PBEsol gives NbCrSi [P-62m, hexagonal] an atomic volume of 13.7 Å^3/atom.

r2SCAN+rVV10 predicts that Ti3WIr2 [P4/mmm, tetragonal] has an atomic volume of 15.0 Å^3/atom.

PBEsol gives In4GaNAs4 [I-4] an atomic volume of 24.0 Å^3/atom.

r2SCAN gives AuAg4 [I4/mmm] an atomic volume of 17.3 Å^3/atom.

SevenNet-l3i5 (machine-learned potential) predicts that CdSn5Te5S [Cm, monoclinic] has an atomic volume of 31.3 Å^3/atom.

PBEsol predicts that BaGa2O4 [Fd-3m] has an atomic volume of 13.4 Å^3/atom.

LDA predicts that ZnGa2SiAs4 [I-42m, tetragonal] has an atomic volume of 21.5 Å^3/atom.

PBEsol predicts that BaSr2TiAl2O9 [P-3m1, trigonal] has an atomic volume of 11.5 Å^3/atom.

r2SCAN+rVV10 predicts that Cu2Ru3O8 [C2/m] has an atomic volume of 10.6 Å^3/atom.

PBEsol predicts that Ti4Cu3Ag3 [Amm2] (remark: not the ground state) has an atomic volume of 15.1 Å^3/atom.

SevenNet-l3i5 (machine-learned potential) gives Co5Rh2Ni [Cm, monoclinic] an atomic volume of 11.9 Å^3/atom.

In the lab, PbCl2 (Pnma) shows a volume of 25.91 Å³/atom (diffraction). PBEsol gives α-PbCl2 an atomic volume of 26.1 Å^3/atom.

PBEsol predicts that RbK2Br3 [P1, triclinic] has an atomic volume of 36.9 Å^3/atom.

SevenNet-l3i5 (machine-learned potential) predicts that RbNaMgO2 [C2/c, monoclinic] has an atomic volume of 16.6 Å^3/atom.

PBEsol gives YScAgZn [F-43m, cubic] an atomic volume of 20.7 Å^3/atom.

Experiment gives TaB (Cmcm) a volume of 11.21 Å³/atom (diffraction). PET-MAD-S 1.6 (machine-learned potential) predicts that TaB [P21/m] has an atomic volume of 11.2 Å^3/atom.

PET-OMAD-S (machine-learned potential) gives RhIn2 [Fm-3m, cubic] an atomic volume of 20.8 Å^3/atom.

PBEsol predicts that Ru2AlSi [P4/mmm, tetragonal] has an atomic volume of 12.7 Å^3/atom.

HSE06 predicts that Fe6IrAl [C2/m, monoclinic] has an atomic volume of 12.9 Å^3/atom.

SevenNet-0 (machine-learned potential) gives NbIrCo [Cmcm] an atomic volume of 14.2 Å^3/atom.

r2SCAN predicts that YPd2Au8 [C2/m, monoclinic] has an atomic volume of 17.8 Å^3/atom.

PBEsol predicts that KZrO3 [C2/m, monoclinic] has an atomic volume of 14.3 Å^3/atom.

PBEsol predicts that Ba4Zn2AsP3 [P1, triclinic] has an atomic volume of 29.4 Å^3/atom.

PET-OMat-S (machine-learned potential) gives FeCo3Pd3 [Imm2] an atomic volume of 13.1 Å^3/atom.

PBEsol gives ordered Hf0.5Zr0.5Zn2 [Immm, orthorhombic] an atomic volume of 16.4 Å^3/atom.

HSE06 gives elpasolite K2LiAlH6 an atomic volume of 11.8 Å^3/atom.

r2SCAN predicts that Cu2ZnSiSe3Te [Cm, monoclinic] has an atomic volume of 22.4 Å^3/atom.

HSE06 predicts that CsKCd2P2 [C2/m] has an atomic volume of 30.6 Å^3/atom.

SOGGA11 predicts that Ca4Pt2Pd [R-3m, rhombohedral] has an atomic volume of 25.5 Å^3/atom.

PBEsol gives Sn2SiGe4C [Pm, monoclinic] an atomic volume of 21.9 Å^3/atom.

vdW-DF3-opt2 gives CaLa2Zn3 [P4/mmm, tetragonal] an atomic volume of 25.1 Å^3/atom.

r2SCAN predicts that YScGe2 [Pmc2_1, orthorhombic] has an atomic volume of 21.0 Å^3/atom.